compound	symmetry	case	theory	remark	result	measured
Co7Sn	No. 225	-	WC	doubtful: it includes the strain energy of another functional's geometry	ΔEf 0.1 eV/atom	-
AgCdS4Sb	No. 82	on the lattice of AgCdPS4	RS-DDH	-	computed energy band gap 2.1 eV	-
ReS7TeW3	No. 156	-	HSE06+D3(BJ)	doubtful: it includes the strain energy of another functional's geometry	ΔEf -0.7 eV/atom	-
β-Li3TaO4	C2/c	at 5 GPa	r²SCAN	-	a 8.336 Å; b-axis length 8.366 Å; c-axis length 9.181 Å; ρ 6.198 g/cm3; mean distance to the closest neighbouring atom 1.960 Å; shortest O–X distance (X in the first shell) 1.878 Å	Li3TaO4 (C2/c): a = 8.508, b = 8.516, c = 9.338 Å (diffraction, on the paper's own axes)
Ca3Nb2O8	No. 166	-	GGA-PBEsol	-	computed minimum vertical band gap 4.174 eV	-
AuSc4Zr	No. 123	-	rev-vdW-DF2	-	DOS near EF (about ±0.2 eV) 1.518 states/eV per atom	-
TaTiAl10	R-3	-	GGA-PBEsol	-	computed energy band gap 0.0 eV	-
Ba2GeTe3	P-3m1	on the lattice of Ba2SnTe3	LDA	-	computed energy band gap 1.1 eV	-
Ni8Ru	No. 139	-	GGA-PBEsol	-	ΔEf 0.1 eV/atom	-
AuEu	No. 63	+1.6% biaxial strain in the (001) plane	GGA-PBEsol	-	net spin moment 3.6 μ_B/atom	-
MoCoNi2Si5	Imm2	-	GGA-PBEsol	-	ΔEf -0.4 eV/atom	-
Cu3GePd4	No. 139	-	GGA-PBEsol	-	DOS near EF (about ±0.2 eV) 0.323 states/eV per atom	-
Ir10CuPd	P-6m2	-	MACE-MPA-0 (machine-learned potential)	-	ΔEf 0.1 eV/atom	-
Nb2Co4Al3	P-3m1	-	BEEF-vdW	-	DOS near EF (about ±0.2 eV) 0.606 states/eV per atom; electron spin polarization in an energy window around EF 32.48 %; max. atomic spin moment ms 0.976 Bohr magnetons	-
O2Sn	No. 122	-	r²SCAN	-	computed energy band gap 3.0 eV	O2Sn (rutile, P42/mnm): band gap 3.5 eV
Ta3W	Immm	-	RPA@r²SCAN	-	ΔEf 0.0 eV/atom	-